Q: What does optB86b-vdW give for tetragonal KO2 (I4/mmm)?
A: The magnetic moment is 0.3 μB per atom.

Task: estimate the r²SCAN+D3 result for GGG (Gd3Ga5O12) (remark: in its own antiferromagnetic order).
Answer: magnetic moment 0.0 μB per atom

Q: What does r²SCAN+D4 give for Fe2Mo3O8 (P63mc) (remark: in its own antiferromagnetic order)?
A: The magnetic moment is 0.0 μB per atom.

Q: What does rev-vdW-DF2 give for Ba2NiWO6 (Fm-3m) (remark: in its own antiferromagnetic order)?
A: The magnetic moment is 0.0 μB per atom.

Q: What does MS2 give for Ni2Mo3O8 (P63mc)?
A: The magnetic moment is 0.0 μB per atom.

Task: estimate the PBE+U result for rutile-type FeF2 (remark: in its own antiferromagnetic order).
Answer: magnetic moment 0.0 μB per atom
In experiments on FeF2 (amorphous), the saturation moment per atom is 1.3 μB (film, approximate; saturated at high field, below 21 K, magnetization).

Task: estimate the revTPSS result for h-YMnO3 (P6_3cm).
Answer: magnetic moment 0.3 μB per atom
Experiment gives YMnO3 (hexagonal, P63cm) a saturation moment per atom of 0.04 μB (in a saturating field, average per Mn over oxygen-deficient strained film on Al2O3 with coexisting ferromagnetic and antiferromagnetic regions, SQUID magnetometry).

Task: estimate the rVV10 result for K3Cr2P3S12 (P2_1/c) (remark: it relaxed far from the starting structure; in its own antiferromagnetic order).
Answer: magnetic moment 0.0 μB per atom

Q: What does MS2 give for D022 VAl3 (I4/mmm)?
A: The magnetic moment is 0.0 μB per atom.

Task: estimate the r²SCAN+D4 result for K6Yb3P5S20 (C2/c).
Answer: magnetic moment 0.1 μB per atom

Task: estimate the optB88-vdW result for C15 ZrCr2 (Fd-3m).
Answer: magnetic moment 0.0 μB per atom

Task: estimate the optB88-vdW result for olivine LiFePO4 (remark: in its own antiferromagnetic order).
Answer: magnetic moment 0.0 μB per atom
Experiment gives it a saturation moment per atom of 0.6286 μB (orthorhombic olivine, single crystal, in a saturating field, 5 K, pulsed-field magnetization).

Q: What does HSE06+D3 give for URu2Si2 (I4/mmm)?
A: The magnetic moment is 0.5 μB per atom.

Task: estimate the optB86b-vdW result for GdSi (Pnma) (remark: in its own antiferromagnetic order).
Answer: magnetic moment 0.0 μB per atom
As measured, it has a saturation moment per atom of 3.65 μB (single crystal, in a saturating field, 4.2 K, pulsed-field magnetization up to 40 T).

Task: estimate the DFT-HSE06 result for Bi2MnTe4 (R-3m) (remark: in its own antiferromagnetic order).
Answer: magnetic moment 0.0 μB per atom

Q: What does B3LYP give for MnPSe3 (R-3) (remark: it relaxed far from the starting structure; in its own antiferromagnetic order)?
A: The magnetic moment is 0.0 μB per atom.

Task: estimate the PBE0 result for spinel FeCr2S4 (Fd-3m).
Answer: magnetic moment 0.3 μB per atom
In the lab, FeCr2S4 (Fd-3m) shows a saturation moment per atom of 0.214 μB (spinel).

Task: estimate the PBE+U result for CrS (C2/c) (remark: in its own antiferromagnetic order).
Answer: magnetic moment 0.0 μB per atom

Task: estimate the r²SCAN+D4 result for Ni2P (P-62m).
Answer: magnetic moment 0.0 μB per atom

Task: estimate the BEEF-vdW result for Zr2Co (I4/mcm).
Answer: magnetic moment 0.0 μB per atom

Task: estimate the optB86b-vdW result for Pb4FeSb6S14 (P2_1/c).
Answer: magnetic moment 0.0 μB per atom

Task: estimate the DFT-HSE06 result for 6H-B Ba3NiSb2O9 (remark: in its own antiferromagnetic order).
Answer: magnetic moment 0.0 μB per atom

Task: estimate the rev-vdW-DF2 result for Magnéli phase V5O9 (P-1).
Answer: magnetic moment 0.5 μB per atom

Task: estimate the r²SCAN+rVV10 result for hexagonal HoMnO3 (P6_3cm) (remark: 4f moments left out).
Answer: magnetic moment 0.3 μB per atom